Crystal & Space group & System & Method & Calculated band gap E$_{g}$ [eV] & experimental value \\
\hline
LuNi$_{2}$B$_{2}$C & I4/mmm & (100) facet, 8.7 Å slab & GGA-PBE & 0.00 & bulk LuNi2B2C (I4/mmm): band gap = 0 eV (a metal, no gap) \\
ordered Mg$_{0.5}$Cd$_{0.5}$Te & R3m & (11-20) facet, 11.4 Å slab & SCAN & 2.11 & - \\
Zr2Al & I4/mcm & (101) surface, 8.5 Å film & r²SCAN & 0.00 & bulk Zr2Al (phase not stated): band gap = 0 eV (metallic, no gap) \\
CuTaS$_{3}$ & Pnma & (001) facet, 5.8 Å slab & HSE & 1.30 & CuTaS3 (Pnma): optical gap = 1.0 eV (roughly, at an unstated temperature, by diffuse reflectance, on a powder) \\
lonsdaleite-type Sn & - & (0001) facet, 3.9 Å layer with hydrogen surface passivation & RPBE & 0.65 & bulk Sn (α (gray tin)): band gap = 0.0 eV \\
PdPtGeSi & Cm & - & GGA-PBEsol & 0.00 & - \\
ordered Mg$_{0.5}$Zn$_{0.5}$O & R-3m & (11-20) facet, 9.0 Å slab & HSE06@PBE & 2.88 & Mg0.5Zn0.5O (alloy): band gap = 4.5 eV (film) \\
Ga2AlBAs4 & P3m1 & (11-20) surface, 7.7 Å film & GGA-PBEsol & 1.10 & - \\
ordered Cd$_{0.5}$Zn$_{0.5}$S & P6$_{3}$mc & - & HSE & 2.41 & - \\
ordered In$_{0.5}$Ga$_{0.5}$S$_{0.75}$Te$_{0.25}$ & Cm & - & HSE06@PBE & 1.34 & - \\
chalcopyrite CdSnAs$_{2}$ & - & (110) facet, 6.5 Å slab & HSE06+D3(BJ) & 0.88 & bulk CdSnAs2 (chalcopyrite, I-42d): band gap = 0.26 eV (0 K) \\
ordered Cd$_{0.5}$Zn$_{0.5}$O & R3m & (11-20) facet, 3.4 Å slab & HSE & 2.92 & - \\